Calculated properties

Formula	Symmetry	System	Theory	Remark	Result	experimental value
tetragonal NiCo2Si6 (100)	I4/mmm	5.7 Å thick	SevenNet-l3i5 (machine-learned potential)	-	E_surf 1.56 J m-2	-
tetragonal Zr2GeSiO8	P-4m2	antimony replacing zirconium, substitution level 1/4	r²SCAN	-	total spin moment ms of the cell 1 μ_B; largest local spin magnetic moment μ_spin 0.229 μ_B	-
cubic Hf4CN3	Pm-3m	-	LDA	-	incompressibility 300 GPa	-
rhombohedral NiTiSi4	R-3m	-	PET-OMat-S (machine-learned potential)	-	V/N 14.8 Å^3/atom	-
orthorhombic CaSrC2O6	Pmc2_1	-	r²SCAN	-	formation energy -2.47 eV atom⁻¹	-
Mg2GeSiN4	Pc	-	PET-MAD-S 1.6 (machine-learned potential)	-	Voigt–Reuss–Hill shear modulus 101.1 GPa; Young's modulus (Voigt–Reuss–Hill average) 252.3 GPa	-
NaCl	-	(001)-oriented film, thickness of about 14 Å, with substitution of the outermost Na by Ag	GGA-PBEsol	-	computed minimum direct band gap 2.943 eV	-
rhombohedral HfSiC2	R3m	boron replacing silicon, substitution level 1/7	r²SCAN	-	total spin moment ms of the cell 1 μ_B; largest local spin magnetic moment μ_spin 0.152 μ_B	-
YBr	P-3m1	sheet, 3 layers	r2SCAN+D3(BJ)	-	vacuum work function 4.51 eV	-
tetragonal Fe2ZnO4	I4_1/amd	-	GGA-PBE	-	unit cell dimension a 5.963 Å; unit cell dimension c 8.628 Å	-
trigonal MoTiS2Se2	P3m1	arsenic replacing sulfur (next to 3 Mo), substitution level 1/8	rVV10	-	unit cell dimension a 3.388 Å; unit cell dimension c 12.42 Å; ⟨dNN⟩ (dopant site, 3-fold coordination) 2.579 Å; change in average atomic volume 0.254 %	-
Ag7In3	P3m1	Sn substituting for In (site 3 of 3), 16.7% Sn	LDA	-	density of electronic states g(E) within roughly 0.4 eV on either side of the Fermi level 0.303 states/eV per atom	-
trigonal Ga2AsSb	P3m1	neutral interstitial copper, 36-atom cell, μi = μi(pure element)	GGA-PBEsol	-	E_form 1.39 eV	-
wurtzite SiGe	-	-	optB88-vdW	doubtful: it includes the strain energy of another functional's geometry	formation energy 0.05 eV atom⁻¹	-
3R-CaSi2	R-3m	Ga substituting for Si, 1 in 32	LAK	-	density of electronic states g(E) within roughly 0.4 eV on either side of the Fermi level 0.101 states/eV per atom	-
tetragonal Sc2YN3 (110)	I4/mmm	6.9 Å thick	GGA-PBEsol	-	E_surf 1.12 J m-2	-
Rh2O3	R-3c	(0001) surface, 9.3 Å film	GGA-PBE	-	electron affinity χ 4.52 eV	-
MgZnCl4	P2/m	sheet, 1 layer	PBEsol+D3(BJ)	-	ionization energy 8.06 eV	-
rhombohedral Sb2STe2	R3m	-	HSE06@PBE	-	computed widest gap in the density of states around EF 0.900 eV; computed HOMO-LUMO energy gap ΔEHL 0.900 eV	-
tetragonal Ni2B (101)	I4/mcm	4.8 Å thick	GGA-PBEsol	-	vacuum work function 5.07 eV	-
orthorhombic PdPtSi2 (010)	Pmc2_1	17.8 Å thick	r2SCAN+SOC	-	density of electronic states g(E) within roughly 0.2 eV on either side of the Fermi level 0.390 states/eV per atom	-
CaBe2As2	P-3m1	neutral As vacancy, 45-atom cell, from the pure elements	GGA-PBE	-	E_form 3.64 eV	-
γ-AlTi (110)	P4/mmm	8.0 Å thick	LDA	-	density of electronic states g(E) within roughly 0.2 eV on either side of the Fermi level 1.100 states/eV per atom	-
B2 ZnAu	-	-	MACE-MPA-0 (machine-learned potential)	-	V/N 16.2 Å^3/atom	volume 15.48 Å³/atom (diffraction)